Computed values

Compound & Symmetry & System & Functional & Remark & Result & lab value \\
\hline
monoclinic BaScF$_{5}$ & C2/c & - & DFT (r2SCAN) & - & formation energy per atom -4.24 eV/atom & - \\
chalcopyrite copper aluminium disulphide & - & - & DFT (r2SCAN) & - & calculated density 3.50 g/cc; E$_{hull}$ (compound itself excluded from the hull) -62 meV per atom; cohesive energy per atom 4.32 eV/atom & density = 3.47 g/cm³ (chalcopyrite) \\
trigonal Ba$_{3}$Mg$_{6}$Bi$_{5}$Sb & P3m1 & - & hybrid DFT (HSE06) & - & formation energy per atom -0.80 eV/atom & - \\
orthorhombic Mg$_{2}$Au(001) & Pnma & - & DFT (r2SCAN) & - & work function φ 3.70 eV & - \\
LiYSn & F-43m & (100) surface & DFT (PBE) & - & work function φ 2.71 eV & - \\
tetragonal NpGe$_{2}$Si & P4/mmm & - & DFT (r2SCAN) & - & calculated density 9.31 g/cc; E$_{hull}$ (compound itself excluded from the hull) 93 meV per atom; cohesive energy per atom 4.50 eV/atom; D(E$_{F}$) 0.59 per eV per atom & - \\
ZrGaP & P4/nmm & - & r²SCAN+rVV10 & - & calculated density 6.04 g/cc; cohesive energy per atom 5.05 eV/atom; D(E$_{F}$) 0.465 per eV per atom & - \\
monoclinic WSb$_{2}$O$_{6}$ & P2$_{1}$/c & - & DFT (r2SCAN) & - & magnetic moment 0.00 μB/atom & - \\
Al2O3: the α-Al2O3(0001) surface with 2 Cl and 2 H added, and 1 O removed, structure a7515f & - & - & our DFT code (PBEsol) & - & energy relative to the starting structure 0.29 eV & - \\
monoclinic iridium diboride(110) & C2/m & - & r²SCAN+rVV10 & - & E$_{surf}$ 1.63 J/m2 & - \\
TiSi2-type titanium digermanide & - & - & DFT (r2SCAN) & - & formation energy per atom -0.39 eV/atom & - \\
[Zn(pz)2(SiF$_{6}$)] (pz = pyrazine) with an applied strain of −0.25% & - & - & our DFT code (PBE-D4) & - & pore-limiting diameter 3.49 Å; energy released on binding CO$_{2}$ 48.1 kJ/mol; energy released on binding C$_{2}$H$_{2}$ 52.2 kJ/mol; binding energy E$_{bind}$ for Xe 35.2 kJ/mol & - \\
GaAs, doped with 10^17.9 cm⁻³ Be, grown at 600 °C with anion share 0.5 & - & - & VASP (PBEsol) & - & decimal logarithm of the hole number density per cubic centimetre 17.85; supersaturation (μ − μ$_{sat}$) -0.872 eV & - \\
TbCoSn2 & Cmcm & - & DFT (r2SCAN) & 4f moments left out & magnetic moment 0.00 μB/atom & - \\
strained In$_{4}$P$_{3}$Sb with ε = −2% & - & - & VASP (mBJ) & - & log₁₀ C$_{eeh}$ (direct) -30.37 cm⁶/s; log₁₀ C$_{p}$ (direct Auger) -28.30 cm⁶/s; height of the lowest X or L valley 0.694 eV & - \\
HfO$_{2}$ at Δμ(O) = −1 eV with an atom missing from a fourfold-coordinated site adjacent to scandium & - & - & VASP (PBEsol, Makov-Payne) & - & relaxation energy for the first trapped electron 1.07 eV; U value of the defect 0.408 eV & - \\
M-type lutetium orthotantalate(010) & - & against: SiC & DFT (r2SCAN) & - & ionization potential (semilocal DFT) 8.01 eV; electron affinity at the semilocal level 3.39 eV & - \\
triclinic CdAlCl$_{4}$ & P$\bar{1}$ & - & DFT (r2SCAN) & - & formation energy per atom -1.55 eV/atom & - \\
Ba2AuI2 & P-3m1 & - & vdW-DF-cx & - & magnetic moment 0.00 μB/atom & - \\
aluminium antimonide(110) & - & - & HSE06, with the vacuum from r²SCAN+rVV10 & - & HSE06 ionisation potential (IP) 5.21 eV; HSE06 electron affinity 3.45 eV & ionisation energy = 5.22 eV ((110) face), electron affinity = 3.6 eV (single crystal, (110) face, 300 K) \\
NV⁻ center in diamond (0.57% ¹³C) with Ge at both the cap and back sites under (+2, +2, −2)% strain & - & - & VASP (PBE) and PyCCE & - & nuclear memory count per defect centre 0.178; T$_{2}$,Ramsey 4.26 µs; spin-echo coherence time 1.70 ms & - \\
crystal of GaSb grown at anion share 0.54 and a temperature of 700 °C, with beryllium doping of 10^18.85 per cm³ & - & - & VASP (PBEsol) & - & decimal logarithm of the hole number density per cubic centimetre 19.55; acceptor ionization energy E$_{A}$ 0.0100 eV; decimal logarithm of the compensation charge density in cm⁻³ 14.93; common logarithm of the solubility per cubic centimeter 20.41; supersaturation (μ − μ$_{sat}$) -0.554 eV & - \\
Te–Ga pair in 10-µm-thick silicon with a doping concentration of 2×10¹⁴ cm⁻³ & - & - & VASP (PBE, full mesh) & - & first level above the valence band edge 0.878 eV; last level's depth below the conduction band minimum 0.276 eV; base-10 logarithm of the dark current density -19.6 A/cm² & - \\
cubic EuRh$_{3}$B & Pm$\bar{3}$m & - & DFT (r2SCAN) & - & volume per atom 15.0 Å³ per atom & volume = 14.69 Å³/atom (diffraction) \\